Computed values

With r2SCAN meta-GGA, we obtain for trigonal KLiMnCl₆ [P312, No. 149] (remark: doubtful) a lattice parameter c of 6.863 angstrom.

As measured, unstrained CuCNS (3-layer polytype, R3m) has a = 3.857, c = 16.449 Å (powder X-ray diffraction). As measured, unstrained CuCNS (phase not stated) has a density of 2.85 g/cm³ (288 to 298 K). With HSE06 hybrid DFT, we obtain for beta-CuCNS [R3m] (-3% biaxial strain in the (10-10) plane) a lattice parameter c of 15.93 angstrom, a density of 2.869 g/cm³, a mean nearest-neighbour (NN) spacing of 1.467 angstrom, a min. C–1NN distance of 1.158 angstrom and a distance from carbon to the furthest atom in its first coordination sphere of 1.158 angstrom.